First-principles data

Ba2SrZr3O9 (P3m1), cell parameters taken from Ba2SrTi3O9 by DSH -> theoretical smallest direct gap 6.501 eV
Li2InGaTe4 (I-4), pressure: 8 GPa by r2SCANh -> theoretical smallest direct gap 2.936 eV
Cd6TeS4Se (Cm) by PET-OMAD-S+D3(BJ) (machine-learned potential) -> formation energy -0.56 eV per atom
3R-MoSe2 (R3m) by PBEsol on HSE06 bands + SOC -> electron mobility at 300 K (mean over directions) 153.7 cm²/(V s), electron mobility at 300 K (in the basal plane) 140.9 cm²/(V s), electron mobility at 300 K (along c) 179.3 cm²/(V s), electron mobility at 300 K (along the stress) 140.9 cm²/(V s), electron mobility at 300 K (across the stress, on average) 160.1 cm²/(V s), hole mobility at 300 K (mean over directions) 189.8 cm²/(V s); vs measured: MoSe2 (P63/mmc): electron mobility 15 cm²/(V s) (298 K, n-type), electron mobility 175 cm²/(V s) (single crystal, in the basal plane, 295 K, Hall mobility, Hall effect)
In2O3 (Pbcn), +0.75% uniaxial strain along [010] by r2SCAN (remark: without LO-TO splitting) -> highest zone-center phonon 617 cm⁻¹; vs measured: In2O3 (Ia-3): highest zone-centre phonon 636 cm⁻¹ (at 10 K, by Raman spectroscopy, on a single crystal)
Hg4SiGe3Te4 (P3m1), -0.75% biaxial strain in the (0001) plane by r2SCAN -> theoretical band gap 0.00 eV
KSc2FeO6 (R-3) by PBEsol -> lowest optical phonon at the zone centre (negative if imaginary) 26.83 cm⁻¹
NaLiCdTiO4 (I-4), +3% biaxial strain in (001), no Poisson relaxation by PBEsol (remark: without LO-TO splitting) -> highest zone-center phonon 705 cm⁻¹
BaRh2Ga (R-3m) by rev-vdW-DF2 -> density of states within about 0.2 eV of the Fermi level 0.736 states/eV per atom, mean Fermi velocity 3.540 10⁵ m/s
CrCo2 (Fmmm) by PBEsol (remark: doubtful: it relaxed to a cell whose proportions differ from the given one's by over 8%) -> formation energy 0.05 eV per atom
W10CuAg (Immm) by EAM (force field) -> volume 16.0 Å³ per atom
ZnHgSTe (Pmm2) by SOGGA -> volume 25.9 Å³ per atom
SbNTe (P21/c), +3% (001) biaxial strain by PET-OMat-S+D3(BJ) (machine-learned potential) (remark: doubtful: it relaxed to a cell whose proportions differ from the given one's by over 8%) -> energy relative to the unstrained cell 1.844 meV/atom, mean in-plane stress, positive in tension 0.241 GPa
CrFeIr2 (I-4m2) by HSE06 -> theoretical band gap 0.00 eV
ScLiZnAl (F-43m) by LDA -> formation energy -0.35 eV per atom
SnIn2GeN4 (I-42m) by PBEsol (remark: doubtful: the cell is unstable against strain in DFT) -> elastic constant C11 177.4 GPa, elastic constant C12 105.3 GPa, elastic constant C13 110.6 GPa, elastic constant C33 150.6 GPa, elastic constant C44 -12.66 GPa
Mn2GaC (C2/m) by PET-OMat-S (machine-learned potential) -> formation energy -0.17 eV per atom
Ba2SrCl6 (P-62m) by PET-OMAD-S+D3(BJ) (machine-learned potential) (remark: without LO-TO splitting) -> highest zone-center phonon 238 cm⁻¹
Al4SiC4 (P63mc), +2% uniaxial strain parallel to [1-100] by AM05 -> energy relative to the unstrained cell 4.316 meV/atom, uniaxial stress, positive in tension 6.151 GPa
BaPt2P4 (Immm) by PET-OMat-S (machine-learned potential) (remark: without LO-TO splitting) -> highest zone-center phonon 442 cm⁻¹
Li2BaBiP (I4mm) by SOGGA -> volume 23.2 Å³ per atom
mercuric cyanamide (R-3m) by LDA -> volume 13.5 Å³ per atom; vs measured: HgCN2 (P21/c): volume 15.25 Å³/atom (diffraction)
Pd4CuAl3 (P4/mmm) by PBEsol -> formation energy -0.75 eV per atom
nickel monosilicide (Immm) by r2SCAN -> volume 12.4 Å³ per atom; vs measured: NiSi (Pnma): volume 12.10 Å³/atom (diffraction)